crystal  symmetry  system  functional  remark  result  experiment
ScPbSbBr2  P-6m2  -  DFT-HSE06  -  theoretical minimum direct band gap 1.350 eV  -
rutile-type nickel difluoride  -  (001)-plane biaxial strain: -2.4%  DFT-PBEsol  -  maximum local spin moment 1.611 Bohr magnetons; strain energy per atom 7.814 meV/atom; half-trace of the in-plane stress tensor (compression negative) -4.439 GPa  unstrained NiF2 (rutile, P42/mnm): ordered moment = 2 μB (for Ni)
LaCo<sub>4</sub>Si<sub>12</sub>  Im-3  -  DFT-PBE  -  unit-cell parameter a 8.107 angstrom  -
sodium lanthanum titanate  P4/mmm  -  DFT-PBEsol  -  enthalpy of formation -3.1 eV atom⁻¹  -
CsI3  I4/mmm  -  PBE+D3(BJ)  -  enthalpy of formation -0.9 eV atom⁻¹  CsI3 (Pnma): formation enthalpy = -361.9 kJ/mol (298.15 K, National Bureau of Standards evaluation of measurements)
Ba<sub>2</sub>YPaO<sub>6</sub>  Fm-3m  at a pressure of 10 GPa  DFT-HSE06  -  theoretical band gap 5.5 eV  -
ZrTiN<sub>2</sub>Cl<sub>2</sub>  Pmm2  -  PBE+D3(BJ)  doubtful  conduction-band effective mass 0.48 m_e  -
WTi<sub>2</sub>VO<sub>8</sub>  Pmmm  -1.5% [100] uniaxial strain, lateral dimensions fixed  PW91  -  mean density of states in a window of roughly ±0.4 eV centred on E<sub>F</sub> 0.466 states/eV per atom; spin polarization around the Fermi energy 54.75 %; maximum local spin moment 1.265 Bohr magnetons; strain energy per atom 3.054 meV/atom; uniaxial stress (+ tensile, − compressive) -6.084 GPa  -
alpha-tungstic oxide  P4/ncc  -  DFT-PBEsol  -  mean atomic volume 14 Å³ per atom  volume = 13.74 Å³/atom (diffraction)
CsCl-type LaIn  -  -  r²SCAN+rVV10  -  mean density of states in a window of roughly ±0.2 eV centred on E<sub>F</sub> 0.454 states/eV per atom; ⟨v<sub>F</sub>⟩ 4.158 10⁵ m/s; polycrystalline shear modulus in the Voigt-Reuss-Hill approximation 23.14 GPa; modulus of elasticity (Hill average) 60.68 GPa; second-order elastic constant C<sub>11</sub> 65.79 GPa; second-order elastic constant C<sub>12</sub> 47.40 GPa  -
Rb<sub>2</sub>NbCl<sub>6</sub>  Fm-3m  -  DFT-PBE  -  mean density of states in a window of roughly ±0.2 eV centred on E<sub>F</sub> 0.888 states/eV per atom  -
Sr2TiPbO6  I4/m  -  DFT-PBE  doubtful  harmonic mean of the directional hole effective masses 2.309 m_e  -
CdInAlO<sub>4</sub>  R3m  -1.5% axial strain in the [0001] direction  MACE-MPA-0 (machine-learned potential)  -  mean atomic volume 13 Å³ per atom  -
CeRuPO  P4/nmm  at 5 GPa  DFT-PBE  -  magnetization M 0.3 μB per atom  CeRuPO (tetragonal ZrCuSiAs type, P4/nmm) at ambient pressure: saturation moment per atom = 0.3 μB (single crystal, in a saturating field, in the basal plane, magnetization)
HfTaC<sub>2</sub>  Pm  -  rev-vdW-DF2  -  mean density of states in a window of roughly ±0.4 eV centred on E<sub>F</sub> 0.255 states/eV per atom  -
B5N3Sb2  R3m  -  DFT-PBEsol  -  enthalpy of formation 0.2 eV atom⁻¹  -
Ta<sub>4</sub>FeP  P4/mcc  -  DFT-PBE  -  mean atomic volume 16 Å³ per atom  -
Ga6PAs5  Cm  -1.5% biaxial strain in the (001) plane  DFT-PBEsol  -  theoretical minimum direct band gap 0.467 eV  -
Au5CuSn6  P-3m1  -  DFT (LDA)  -  mean atomic volume 21 Å³ per atom  -
BaSrCrBiSe6  F-43m  -  SevenNet-l3i5 (machine-learned potential)  -  mean atomic volume 29 Å³ per atom  -
Hf<sub>2</sub>Zr<sub>2</sub>TiN<sub>5</sub>  R-3m  -  WC  -  mean density of states in a window of roughly ±0.2 eV centred on E<sub>F</sub> 0.363 states/eV per atom  -
manganese(II) telluride  P6<sub>3</sub>/mmc  -  rSCAN  -  maximum local spin moment 4.017 Bohr magnetons  ordered moment = 4.62 μB (for Mn, at 2 K, by neutron diffraction, on a single crystal)
YAg3B  Pm-3m  -  DFT-PBEsol  -  compression modulus 114 GPa  -
ScGe<sub>2</sub>SbTe<sub>5</sub>  P3m1  (0001)-plane biaxial strain: +1%  DFT (LDA)  -  theoretical band gap 0.4 eV  -
LN  C2/m  -  PW91  -  enthalpy of formation -2.6 eV atom⁻¹  LiNbO3 (R3c): formation enthalpy = -1338 kJ/mol, or -2.774 eV/atom
GaAl<sub>2</sub>B<sub>2</sub>N<sub>5</sub>  R3m  -3.6% [0001] uniaxial strain, lateral dimensions fixed  DFT-PBE  -  strain energy per atom 22.84 meV/atom; uniaxial stress (+ tensile, − compressive) -22.80 GPa  -
ordered Ta<sub>0.5</sub>Nb<sub>0.5</sub>W<sub>2</sub>  F-43m  -  LDA (VWN)  -  mean density of states in a window of roughly ±0.2 eV centred on E<sub>F</sub> 1.066 states/eV per atom  -
Zr<sub>2</sub>NSe  P4/mmm  in the unit cell of Zr<sub>2</sub>NS  MS2  -  theoretical band gap 0.0 eV  -
beta-cuprous chloride  -  (0001)-plane biaxial strain: +3%  GW (G₀W₀@LDA)  -  theoretical band gap 1.7 eV  unstrained CuCl (γ): band gap = 3.4 eV (direct)
sodium niobium oxide  R3m  (0001)-plane biaxial strain: -1.5%  DFT-PBE  -  mean atomic volume 13 Å³ per atom  unstrained NaNbO3 (Pbcm): volume = 11.92 Å³/atom (diffraction)
LuAgS<sub>2</sub>  I4<sub>1</sub>/amd  (100)-plane biaxial strain: -0.8%  DFT-PBEsol  -  conduction-band effective mass 0.25 m_e  -
h-ScN  P63/mmc  started as P63/mmc  PET-OMat-S+D3(BJ) (machine-learned potential)  -  compression modulus 165 GPa  ScN (Fm-3m): bulk modulus = 221 GPa (powder, synchrotron XRD in a diamond anvil cell to 53.9 GPa)